First-principles data

We ran MACE-MPA-0 (machine-learned potential) on cubic Na1 Sn3 (space group Pm-3m) (under uniaxial strain of +1.2% in the [001] direction) and found that its elastic strain energy is 0.355 meV/atom and its uniaxial tensile stress (negative in compression) is 0.359 GPa.

We ran DFT-PBE on rhombohedral S4 Se3 Zn7 (space group R3m) (R3m-ordered, unlike-pair fraction 14%) and found that its theoretical VBM–CBM gap is 1.25 eV.

We ran rev-vdW-DF2 on 1T-TiSe<sub>2</sub> and found that its lowest zone-center optical phonon frequency (negative if imaginary) is 138.5 1/cm.

When 3C-AlN is calculated with revPBE+D3(BJ) (remark: doubtful: it includes the strain energy of another functional's geometry), the relative energy vs. the wurtzite polymorph is 22.49 meV/atom.

When tetragonal Cd3 Mg3 P4 (space group P-42m) is calculated with PET-OMat-S (machine-learned potential), the lowest zone-center optical phonon frequency (negative if imaginary) is -68.84 1/cm.

We ran DFT-PBE on cubic Ge1 Pt1 Zr1 (space group P-43m) (remark: doubtful: it includes the strain energy of another functional's geometry) and found that its enthalpy of formation is -0.58 eV per atom.

We ran DFT-PBE on Hf3ZrO8 (space group P-4m2) and found that its electron band mass is 0.98 mₑ.

We ran DFT (r2SCAN) on auricupride (AuCu<sub>3</sub>) ((001) plane strained biaxially by -1.6%) and found that its volume per atom is 12.9 Å^3/atom. In experiments on unstrained AuCu3 (Pm-3m), the volume is 13.08 Å³/atom (diffraction).